With LDA, we obtain for RbNaHI [P4mm, no. 99] a calculated band gap E$_{g}$ of 2.95 eV.
Calculations on PtO$_{8}$ICl [R3, no. 146] with LDA yield a calculated band gap E$_{g}$ of 0.30 eV.
With HSE06, we obtain for Mg6Se5Te [P3m1] a calculated band gap E$_{g}$ of 2.42 eV.
With PBE, we obtain for manganese selenide (MnSe) [F$\bar{4}$3m, no. 216] (spin polarisation off) a calculated band gap E$_{g}$ of 0.00 eV. When MnSe (F-43m) is measured, the band gap is 3.4 eV (film).
Calculations on TlInZr$_{2}$O$_{6}$ [Amm2, no. 38] with PBEsol yield a calculated band gap E$_{g}$ of 0.91 eV.
With SCAN, we obtain for CdPbO$_{2}$ [P4mm, no. 99] a calculated band gap E$_{g}$ of 1.69 eV.
Calculations on ScAlN$_{2}$ [P4/mmm, no. 123] (biaxially strained by -0.8% in the (110) plane) with HSE03 yield a calculated band gap E$_{g}$ of 1.57 eV.
Calculations on 3C-SiC [F-43m] (at 4 GPa) with PBEsol yield a calculated band gap E$_{g}$ of 1.22 eV. Measurements on SiC (β (cubic, 3C), F-43m) at ambient pressure find a band gap of 2.3 eV.
With PBE0, we obtain for ZnCdTe$_{2}$ [P$\bar{4}$m2, no. 115] (biaxially strained by +2.4% in the (001) plane) a calculated band gap E$_{g}$ of 2.54 eV.
Calculations on AgCu$_{5}$Pb$_{2}$ [Amm2, no. 38] (at the lattice parameters of AgCu$_{5}$Sn$_{2}$) with PBEsol yield a calculated band gap E$_{g}$ of 0.00 eV.
With LDA, we obtain for Co$_{3}$Pt$_{2}$Cu$_{3}$ [P4mm, no. 99] (shear strain of +3.6% between the [001] and [110] directions) a calculated band gap E$_{g}$ of 0.00 eV.
Calculations on ScN [P63mc] (on the lattice of InN) with r2SCAN yield a calculated band gap E$_{g}$ of 3.21 eV. When unstrained ScN (Fm-3m) is measured, the band gap is 0.9 eV.
With PBEsol, we obtain for Pt3PdSi2 [Amm2] (-2% biaxial strain in the (010) plane) a calculated band gap E$_{g}$ of 0.00 eV.
Calculations on Mg$_{3}$CdHgSSe$_{4}$ [Pm, no. 6] (+2.4% biaxial strain parallel to (001), zero out-of-plane strain) with PBEsol yield a calculated band gap E$_{g}$ of 0.56 eV.
Calculations on Au$_{3}$Ag$_{3}$In$_{2}$Sn [P3m1, no. 156] with PBE yield a calculated band gap E$_{g}$ of 0.00 eV.
Calculations on Ru$_{2}$PtNiSi$_{8}$ [R3m, no. 160] with vdW-DF-cx yield a calculated band gap E$_{g}$ of 0.00 eV.
With PBE0, we obtain for orthorhombic perovskite barium titanate (biaxially strained by -0.8% in the (001) plane) (remark: doubtful: the step to a band edge, which was taken from another method's bands, may not hold here) a calculated band gap E$_{g}$ of 4.28 eV. When unstrained BaTiO3 (tetragonal, P4mm) is measured, the band gap is 3.26 eV (298 K).
With r2SCAN, we obtain for RbAgO [I4/mmm, no. 139] a calculated band gap E$_{g}$ of 1.83 eV.
With HSE06@PBE, we obtain for silica (SiO$_{2}$) [C2, no. 5] (biaxially strained by +1% in the (001) plane) a calculated band gap E$_{g}$ of 7.40 eV. Experiment gives unstrained SiO2 (phase not stated) a band gap of 9.0 eV (300 K).
With optB86b-vdW, we obtain for TaNb4P5 [C2/m] a calculated band gap E$_{g}$ of 0.00 eV.
With LDA, we obtain for SrPbTi$_{2}$S$_{6}$ [P4/mmm, no. 123] (3 GPa) a calculated band gap E$_{g}$ of 0.00 eV.
With r2SCAN, we obtain for LaYCu$_{2}$Sb$_{4}$ [P4mm, no. 99] (uniaxially strained by +2.4% along [100], zero transverse strain) a calculated band gap E$_{g}$ of 0.00 eV.
Calculations on WMoN2 [P3m1] (-1.5% biaxial strain in the (10-10) plane) with r2SCAN yield a calculated band gap E$_{g}$ of 0.00 eV.
With rev-vdW-DF2, we obtain for Hf$_{3}$S$_{4}$Se$_{2}$ [P$\bar{3}$m1, no. 164] a calculated band gap E$_{g}$ of 0.15 eV.